We ran r2SCAN+D3(BJ)-ATM on S3Sc2SeZn in Cm and found that its mean electronic dielectric constant ε_∞ is 5.144 and its polarization-averaged long-wavelength refractive index is 2.268.

We ran r2SCAN+SOC on Y3ZnAl3Si2 in P-62m and found that its density of states N(E) averaged over approximately E_F ± 0.2 eV is 0.357 states/eV per atom.

When L12 Pd3V (+1.5% axial strain in the [111] direction) is calculated with MEAM (force field) (remark: not the ground state), the lowest optical phonon frequency at Γ (imaginary shown as negative) is 139.6 1/cm.

We ran r2SCAN on Br6ScSnTl in P312 (-1.5% axial strain in the [1-100] direction) and found that its average strain perpendicular to the loading direction is 0.704 %.

When Sn2O3 (tin sesquioxide) in C2/m ((001) biaxial strain, ε = +2%) is calculated with MACE-MPA-0+D3(BJ) (machine-learned potential) (remark: without LO-TO splitting), the highest optical phonon frequency at Γ is 576 1/cm.

We ran r2SCAN+D3(BJ) on Cd2Hg2Se3Te in Pm (remark: doubtful: the gap is so narrow that the bands may be crossed or inverted) and found that its computed VBM–CBM gap is 0.07 eV.

We ran EAM (force field) on Co3NiZr8 in P422 and found that its V/N is 18.1 Å3/atom.

When CGe3 in R-3m ((0001) biaxial strain, ε = +0.8%) is calculated with PBEsol (remark: without LO-TO splitting), the highest optical phonon frequency at Γ is 632 1/cm.

When ordered Hf0.5Ti0.5TaGe in P4mm is calculated with LDA (remark: doubtful: it includes the strain energy of another functional's geometry), the mixing enthalpy with respect to P4/nmm HfTaGe and P4/nmm TiTaGe is 9.368 meV atom⁻¹.

We ran HSE06 on ordered Zn0.4Cd0.6S0.2Se0.8 in Imm2 ((001) biaxial strain, ε = -0.75%) (remark: without LO-TO splitting) and found that its highest optical phonon frequency at Γ is 286 1/cm.

We ran PET-OMat-S (machine-learned potential) on LaCu2Ga3 in P6/mmm (+1.6% biaxial strain in the (10-10) plane, other dimensions held) (remark: without LO-TO splitting) and found that its highest optical phonon frequency at Γ is 216 1/cm.

When CoGe2Ni2Pt in P4mm is calculated with MACE-MPA-0 (machine-learned potential), the V/N is 13.2 Å3/atom.

When Cd6MgTe7 in R3m is calculated with PBEsol, the computed lowest direct bandgap is 0.787 eV.

When ZnCd5Te6 in R3 is calculated with MACE-MPA-0+D3(BJ) (machine-learned potential), the V/N is 33.9 Å3/atom.

When Be3MgO4 in P63mc is calculated with PBEsol, the E_form is -2.72 eV atom⁻¹.

When MnO (manganese(II) oxide) in Cmc21 is calculated with r2SCAN0, the computed VBM–CBM gap is 3.06 eV. In the lab, MnO (Fm-3m) shows a band gap of 4.1 eV (powder, O K-edge x-ray emission and absorption).

We ran r2SCAN+rVV10 on Mn3GaN (manganese gallium nitride) in Pm-3m and found that its V/N is 12.2 Å3/atom. Experimentally, it has a volume of 11.85 Å³/atom (diffraction).

We ran PET-OMat-S (machine-learned potential) on Hg2SSe in P3m1 and found that its Debye temperature from elastic wave velocities is 154.0 K.

When BaMgPd2Ag2 in P-3m1 is calculated with r2SCAN (remark: without LO-TO splitting), the highest optical phonon frequency at Γ is 186 1/cm.

When 1T-tantalum diselenide is calculated with rVV10 (remark: without LO-TO splitting), the highest optical phonon frequency at Γ is 250 1/cm.

We ran r2SCAN+rVV10 on HfMo4Se10 in P-3m1 and found that its lowest optical phonon frequency at Γ (imaginary shown as negative) is 15.65 1/cm.

We ran r2SCAN on ordered Zr0.75Hf0.25Si in Pm and found that its density of states N(E) averaged over approximately E_F ± 0.2 eV is 0.230 states/eV per atom.

When chalcopyrite AgTlSe2 in I-42d is calculated with MS-PBEl, the E_form is -0.15 eV atom⁻¹.

We ran PET-OMAD-S (machine-learned potential) on Mo3Nb in Cmcm (remark: without LO-TO splitting) and found that its highest optical phonon frequency at Γ is 259 1/cm.

We ran HISS on CaAl2S4 (calcium thioaluminate) in I422 and found that its elastic stiffness constant C13 is 19.77 GPa, its elastic stiffness constant C33 is 153.6 GPa, its elastic stiffness constant C44 is 26.65 GPa, its Poisson's ratio (Voigt–Reuss–Hill average) is 0.260, its longitudinal acoustic velocity (polycrystalline average) is 5.645 km s⁻¹ and its aggregate shear-wave velocity V_S is 3.214 km s⁻¹.

When Ag3S4TiTl in P-43m is calculated with r2SCAN, the unit-cell parameter a is 6.159 angstrom, the D_calc is 5.005 g/cm^3, the average nearest-neighbor distance is 2.469 angstrom and the mean bond length at the Ag site for 4-fold coordination is 2.567 angstrom.

When MgSn2 in R-3m is calculated with LDA, the E_form is -0.09 eV atom⁻¹.

When rocksalt yttrium arsenide is calculated with LDA, the B_0 is 88 GPa.

We ran HSE06 on B4 magnesium selenide (+2% (0001) biaxial strain, out-of-plane dimension fixed) and found that its computed lowest direct bandgap is 3.389 eV. In the lab, unstrained MgSe (zinc blende, F-43m) shows a band gap of 4.05 eV (300 K).

When CaCdCl2H2O2 in P3m1 is calculated with PBEsol, the computed lowest direct bandgap is 3.326 eV.

We ran r2SCAN on WN (tungsten mononitride) in P63mc and found that its phonon-limited in-plane resistivity ρ_ab at room temperature is 72.56 μΩ cm, its phonon-induced electrical resistivity in the c direction at room temperature is 43.04 μΩ cm, its electron-phonon coupling constant λ is 1.722 and its electronic mean free path at room temperature is 1.545 nm.

We ran r2SCAN on ordered HgS0.8Te0.2 in I-4m2 (remark: without LO-TO splitting) and found that its highest optical phonon frequency at Γ is 256 1/cm.